Computed values

crystal & space group & system & experiment & functional & result \\
\hline
SnSiC$_{2}$ & P6$_{3}$mc, hexagonal & +1.5% uniaxial strain along [11-20], other dimensions held & - & LDA & orientationally averaged effective hole mass (harmonic average) 0.507 mₑ \\
MgZn$_{3}$O$_{4}$ & R3m, rhombohedral & -3% uniaxial strain along [1-100], other dimensions held & Mg0.25Zn0.75O (alloy, wurtzite, P63mc): band gap 3.8 eV (film, 300 K, optical absorption) & PBEsol & calculated lowest direct band-gap energy E$_{dir}$ 0.999 eV \\
HfCrN$_{2}$ & P$\bar{6}$m2, hexagonal & - & - & PBEsol & bulk modulus 257 GPa \\
zinc-blende tin carbide & - & - & - & r²SCAN & volume 16.0 Å3/atom \\
L10-ordered MnGa & - & - & - & optB88-vdW & total magnetic moment per atom 1.25 Bohr magnetons per atom \\
Cu2InAlTe4 & I-4 & - & - & PBEsol & m$_{e}$* 0.06 mₑ \\
ZnGeO$_{2}$ & Cmc2$_{1}$, orthorhombic & - & - & rev-vdW-DF2 & m$_{e}$* 0.35 mₑ \\
AlCu2InO4 & P-3m1 & -0.8% biaxial strain in the (0001) plane & - & HSE06 & calculated lowest direct band-gap energy E$_{dir}$ 3.370 eV \\
TiSiS$_{4}$ & P2, monoclinic & - & - & PBE & calculated E$_{g}$ 0.99 eV \\
Sn$_{2}$GeSiO$_{8}$ & Cmm2, orthorhombic & -1.5% biaxial strain in the (010) plane & - & PBEsol & total energy per atom referenced to zero strain 9.518 meV per atom; mean in-plane normal stress in the tension-positive convention -9.627 GPa \\
CrFe$_{3}$O$_{6}$ & R3, rhombohedral & +2% biaxial strain in the (0001) plane & - & PBEsol & max. atomic spin moment m$_{s}$ 3.677 Bohr magnetons \\
LaLuSc$_{2}$O$_{6}$ & P$\bar{3}$m1, trigonal & - & - & LDA & volume 13.5 Å3/atom \\
AuIn2 & Fm-3m & - & - & MACE-MPA-0 (machine-learned potential) & bulk modulus 52 GPa \\
titanium disulfide & P6$_{3}$/mmc, hexagonal & -1.5% uniaxial strain along [0001] & unstrained TiS2 (C2/m): volume 39.12 Å³/atom (diffraction) & LDA & volume 17.5 Å3/atom \\
Si$_{4}$N$_{4}$SO & Cm, monoclinic & - & - & SCAN & calculated lowest direct band-gap energy E$_{dir}$ 5.398 eV \\
InSbSe$_{2}$Te & - & 2D sheet & - & MACE-MPA-0+D3(BJ) (machine-learned potential) & average in-plane Young's modulus Y$_{2D}$ 39.18 N/m \\